First-principles data

monoclinic Ga2O3, -1.5% equibiaxial strain in (010) | PBEsol | softest optical mode frequency at q = 0 (negative if unstable): 104.6 cm^-1 | κl,avg (300 K): 17.27 W m-1 K-1 | direction-averaged lattice contribution to the thermal conductivity at room temperature with every element isotopically pure: 17.45 W m-1 K-1; vs experiment: unstrained Ga2O3 (β, C2/m): thermal conductivity = 21 W/(m K)
Ga6N5As (P31m) | PBEsol (remark: doubtful) | εs: 13
C4 Hf3 Zr1 (Cmmm), keeping the ZrTa3C4 lattice | HSE06 | calculated band gap: 0.0 eV
C3 Hf2 Mo2 N1 (Pmmm) | MS-PBEl | average DOS within approximately ±0.2 eV of the Fermi level: 0.482 states/eV per atom
H2 O2 S1 Sc2 Se1 (Pm) | PBEsol | CBM effective mass: 1.80 m_e
F6 K1 Li1 Zr1 (P312) | LDA (remark: doubtful: it includes the strain energy of another functional's geometry) | ΔEf: -3.6 eV atom⁻¹
Ga2 Lu1 N3 (Imm2) | DD-PBE0 | calculated minimum direct band gap: 3.390 eV
Cd1 Te3 Zn2 (P3m1) | r2SCAN | cell volume per atom: 31 A^3/atom
Br1 Co1 F1 (P2_1/m), keeping the CoFCl lattice | rVV10 | maximum site-projected spin moment: 2.504 Bohr magnetons
La2Se3 (C2/c) | PBEsol (remark: without LO-TO splitting) | top zone-centre optical mode: 184 cm^-1
Lu1 S4 Ta1 (P2/c) | HSE03 | softest optical mode frequency at q = 0 (negative if unstable): 65.33 cm^-1
Cu1 Hf1 Mn3 Zn1 (R3m) | LDA (remark: doubtful: it includes the strain energy of another functional's geometry) | ΔEf: 0.0 eV atom⁻¹
C1 Si1 (C2/m) | PBE0 | calculated band gap: 1.7 eV; vs experiment: C1 Si1 (4H polytype, P63mc): band gap = 3.26 eV
ScAgSSe (Cm), -1% biaxial strain in the (010) plane | WC | calculated minimum direct band gap: 1.339 eV
Al2 Cu2 Pd2 Ta1 Ti1 (P-4m2) | PET-MAD-S 1.6 (machine-learned potential) | ΔEf: -0.4 eV atom⁻¹
Al2 Cu1 Rh1 (Pmmm), keeping the AgCuAl2 lattice | PBEsol | mean nearest-neighbour distance: 2.660 angstrom | ⟨dNN⟩ (Rh site, 12-fold coordination): 2.690 angstrom